HfCo$_2$In [Fm$\bar{3}$m] / HSE06 (remark: doubtful) / volume 16.3 A^3/atom
TaNb$_2$Rh$_3$ [P4/mmm] / SevenNet-l3i5 (machine-learned potential) / volume 16.1 A^3/atom
In2AlGaS4 [I-42m] / BEEF-vdW / volume 24.6 A^3/atom
GaAl$_2$BN$_4$ [I$\bar{4}$2m] / PET-MAD-S 1.6 (machine-learned potential) / volume 9.3 A^3/atom
K$_2$TlGaSe$_6$ [Cm] / r2SCAN / volume 29.6 A^3/atom
Cs$_2$RbTlF$_4$ [P2/m] / PBEsol+D3(BJ) / volume 23.0 A^3/atom
thallium bismuth sulfide [R$\bar{3}$m] / rev-vdW-DF2 / volume 27.6 A^3/atom; vs lab value: volume = 26.59 Å³/atom (295 K, diffraction)
In$_3$Te$_4$ [R$\bar{3}$m] / HSE06+D3(BJ) / volume 29.0 A^3/atom
Na$_2$InGaH$_4$ [Amm2], uniaxial strain ∥ [001]: +1.6% / PBEsol+D3 / volume 15.7 A^3/atom
Ga2Al3As4Sb [R3m] / PBEsol / volume 24.0 A^3/atom
white tin (tin), uniaxial strain ∥ [100]: +1.5% / PBEsol / volume 26.9 A^3/atom; vs lab value: unstrained Sn (I41/amd): volume = 27.05 Å³/atom (diffraction)
AuBr3 [P-1], at 1.5 GPa / r²SCAN+D3(BJ) / volume 28.1 A^3/atom; vs lab value: AuBr3 (P21/c) at ambient pressure: volume = 30.66 Å³/atom (diffraction)